## Mo3Hf (P4/mmm, No. 123)
PBEsol results
bulk modulus: 226 GPa

## AgZn2AlS2O2 (Fmm2)
r2SCAN results
remark: doubtful
mean electronic relative permittivity: 5.171
long-wavelength refractive index (mean over directions): 2.274

## Be2CdZnO4 (P3m1)
GAM results
mean electron mass: 0.37 m_e

## Mn3MgOTe3 (C2, No. 5)
r2SCAN results
hole mass (harmonic mean over directions): 0.582 m_e
highest zone-centre vibration of the computed cell: 415.5 cm⁻¹
largest spin moment on one atom: 4.374 μB

## SnTi3 (Pm-3m, No. 221), uniaxial [111] strain of +1%, laterally clamped
PET-MAD-S 1.6 (machine-learned potential) results
lowest optical phonon at the zone centre (negative if imaginary): 168.3 cm⁻¹

## CsBa2TaO5 (Immm)
MACE-MPA-0 (machine-learned potential) results
bulk modulus: 72 GPa

## BaLa2Cd (P4mm)
PET-MAD-S 1.6 (machine-learned potential) results
shear modulus (Hill average): 12.99 GPa
Young's modulus (Hill average): 33.14 GPa
elastic constant C11: 41.43 GPa
elastic constant C12: 14.59 GPa
elastic constant C13: 19.93 GPa
elastic constant C33: 30.67 GPa

## PtRb2Se2 (Immm, No. 71)
HSE06 results
calculated band gap: 2.04 eV

## BeCaSe2 (Cm, No. 8)
LDA results
calculated band gap: 1.77 eV

## AlZnCa (F-43m, No. 216)
PET-MAD-S 1.6 (machine-learned potential) results
volume: 24.1 Å³/atom

## HgCd3S2Te2 (P3m1, No. 156)
MACE-MPA-0 (machine-learned potential) results
lowest optical phonon at the zone centre (negative if imaginary): 22.91 cm⁻¹

## In4P2BiSb (P3m1, No. 156)
PET-OMat-S (machine-learned potential) results
elastic constant C44: 14.49 GPa
Poisson's ratio (Hill average): 0.316
longitudinal speed of sound in a polycrystal: 3.421 km/s
transverse speed of sound in a polycrystal: 1.773 km/s
elastic Debye temperature: 185.8 K

## WTa3As4 (C2, No. 5)
HSE06 results
density of states within about 0.2 eV of the Fermi level: 0.347 states/eV per atom

## Ni3Si (Pm-3m)
r2SCAN results
lattice constant a: 3.465 Å
density: 8.153 g/cm³
mean distance to the nearest neighbour: 2.450 Å
shortest distance from Si to its first shell of neighbours: 2.450 Å
longest distance from Si to its first shell of neighbours: 2.450 Å
measured: a = 3.504 Å, density 7.9 g/cm³ (cubic)

## FeRuSc2 (P4/mmm, No. 123)
r2SCAN results
remark: doubtful
energy of formation: -0.28 eV/atom

## cooperite (platinous sulfide), under biaxial strain of -0.8% in the (110) plane
SCAN+rVV10 results
energy relative to the unstrained cell: 1.149 meV/atom
mean in-plane stress, positive in tension: -1.288 GPa

## In6P3AsSb2 (P3m1)
r2SCAN results
lowest optical phonon at the zone centre (negative if imaginary): 26.19 cm⁻¹

## MgZnO2 (I41/amd)
r2SCAN results
mean lattice thermal conductivity at 300 K: 16.21 W/(m K)
lattice thermal conductivity across the c axis at 300 K: 16.88 W/(m K)
mean lattice thermal conductivity at 300 K with a single isotope of each element: 16.44 W/(m K)

## Hf3Fe2MnSb6 (P-31m, No. 162)
HSE06 results
density of states within about 0.4 eV of the Fermi level: 0.197 states/eV per atom
energy of mixing from MnHfSb2 and FeHfSb2 in the P-3m1 structure: 200.1 meV/atom

## cubic perovskite strontium ferrate(IV), under biaxial strain of +3% in the (110) plane
SOGGA results
remark: without LO-TO splitting
top optical phonon: 531 cm-1
measured: unstrained SrFeO3 (cubic perovskite, Pm-3m): highest zone-centre phonon 559 cm⁻¹ (300 K, far-infrared ellipsometry)

## Cu2Zr3 (I4/mmm, No. 139)
mBEEF results
volume: 18.3 Å³/atom

## RuInNaH6 (P312, No. 149)
r2SCAN results
lowest optical phonon at the zone centre (negative if imaginary): 108.7 cm⁻¹

## Ba4Mg (I4/m)
PET-OMat-S (machine-learned potential) results
shear modulus (Hill average): 5.91 GPa
Young's modulus (Hill average): 14.65 GPa
elastic constant C11: 15.87 GPa
elastic constant C12: 6.85 GPa
elastic constant C13: 4.84 GPa
elastic constant C33: 19.61 GPa

## In4YLa3O12 (Pm, No. 6)
r2SCAN results
static permittivity: 24.2